Simulation summary

1. NdB4 (space group P4/mbm): PBE ΔH$_{f}$ -0.56 eV per atom; vs expt.: formation enthalpy -266 kJ/mol, or -0.552 eV per atom (give or take 0.016, at 298 K)
2. spinel tin nitride: PBEsol ΔH$_{f}$ 0.09 eV per atom
3. millerite (NiS) (space group R3m): PBE+D3 (remark: D3 may have made this false) ΔH$_{f}$ -0.45 eV per atom; vs expt.: formation enthalpy -82 kJ/mol, or -0.425 eV/atom (millerite, 298.15 K)
4. Eu$_{3}$Sb$_{4}$S$_{9}$ (space group #62): revPBE (remark: it relaxed far from the starting structure) ΔH$_{f}$ -0.92 eV per atom